Simulation summary

Compound, Symmetry, System, experimental value, Functional, Remark, Calculated band gap [eV]
half-Heusler ZrPtSn, -, "(110) face, film thickness 11.3 Å", -, GGA-PBE, -, 0.00
trigonal B₆P₅N, P31m, -, -, r²SCAN+D4, -, 0.99
r-BN, R3m, "sheet, 5 layers", "BN (R3m): optical gap = 6.15 eV (film, 1 layer, 4 K, deep-UV reflectance contrast)", GGA-PBEsol, -, 3.80
cubic LiZnN, F4̄3m, "(110) face, film thickness 10.4 Å", bulk LiZnN (F-43m): band gap = 1.91 eV (at an unstated temperature), HSE06@PBE, -, 1.50
orthorhombic CaZn₂Si₂, Imm2, "(100) face, film thickness 6.1 Å", -, GGA-PBE, -, 0.00
trigonal Cs₂Rb₂IrCuC₄, P3m1, -, -, GGA-PBE, -, 0.85
rhombohedral ordered AlP₀.₆As₀.₄, R3m, "(112̄0) face, film thickness 7.9 Å", -, rSCAN, -, 1.59
orthorhombic ordered GaP₀.₄As₀.₆, Imm2, "(100) face, film thickness 5.9 Å", "bulk GaP0.4As0.6 (alloy, F-43m): band gap = 1.91 eV (300 K)", r²SCAN, -, 0.58
rhombohedral GaTe, R3m, -, "GaTe (monoclinic layered, C2/m): band gap = 1.66 eV (photoluminescence)", PBE+D3(BJ), doubtful: the gap is so narrow that the bands may be crossed or inverted, 0.10
rhombohedral PbSnSSe, R3m, "(112̄0) face, film thickness 8.4 Å", -, HSEsol, -, 1.39
scheelite-type YAsO₄, I4₁/a, "(001) face, film thickness 11.1 Å", -, HSE06@PBE, -, 5.82
rhombohedral GaAlPSb, R3m, "(112̄0) face, film thickness 4.2 Å", -, GGA-PBEsol, -, 1.63